In experiments on ZnGeN2 (Pna21), the highest zone-centre phonon is 785.9 cm⁻¹ (single crystal, polarized micro-Raman). According to PBE+D3(BJ), zinc germanium dinitride (ZnGeN2) (space group R3m) (remark: without LO-TO splitting) has an ω_max(Γ) of 759 cm⁻¹.
According to PBE, moncheite (platinum ditelluride) (-1% equibiaxial strain in (10-10)) (remark: without LO-TO splitting) has an ω_max(Γ) of 165 cm⁻¹.
At the LDA level, AlBN2 (space group P-4m2) (remark: without LO-TO splitting) shows an ω_max(Γ) of 962 cm⁻¹.
When Si0.75Ge0.25 (diamond-type random alloy, Fd-3m) is measured, the highest zone-centre phonon is 502 cm⁻¹ (film, 300 K, Raman scattering). According to PET-OMAD-S (machine-learned potential), GeSi3 (space group P2/m) (under uniaxial strain of +1% in the [100] direction, other dimensions fixed) (remark: without LO-TO splitting) has an ω_max(Γ) of 483 cm⁻¹.
According to LDA, B2NP (space group R3m) (remark: without LO-TO splitting) has an ω_max(Γ) of 1011 cm⁻¹.
At the PBE level, As3In5P2 (space group Imm2) (+1% equibiaxial strain in (010)) (remark: without LO-TO splitting) shows an ω_max(Γ) of 298 cm⁻¹.
According to PBEsol, ScInN2 (space group P3m1) (-2% biaxial strain in the (0001) plane) (remark: without LO-TO splitting) has an ω_max(Γ) of 580 cm⁻¹.
According to PBEsol, Cd3S4Zn (space group P-43m) ([001]–[110] shear strain: +4.5%) (remark: without LO-TO splitting) has an ω_max(Γ) of 299 cm⁻¹.
Experiment gives CuInSe2 (I-42d) a highest zone-centre phonon of 212 cm⁻¹ (unpolarised far-infrared reflectivity). According to PET-OMat-S (machine-learned potential), copper indium selenide (CuInSe2) (space group P-4m2) (remark: without LO-TO splitting) has an ω_max(Γ) of 198 cm⁻¹.
At the Tersoff (force field) level, GeSi7 (space group Amm2) (under an applied pressure of 6 GPa) (remark: without LO-TO splitting) shows an ω_max(Γ) of 568 cm⁻¹.
At the PET-OMat-S (machine-learned potential) level, Al9Ta2Ti (space group Fmmm) (+0.5% equibiaxial strain in (001)) (remark: without LO-TO splitting) shows an ω_max(Γ) of 366 cm⁻¹.
According to GFN1-xTB (tight binding), AgCl2Cu (space group P3m1) (+1.2% equibiaxial strain in (0001)) (remark: without LO-TO splitting) has an ω_max(Γ) of 257 cm⁻¹.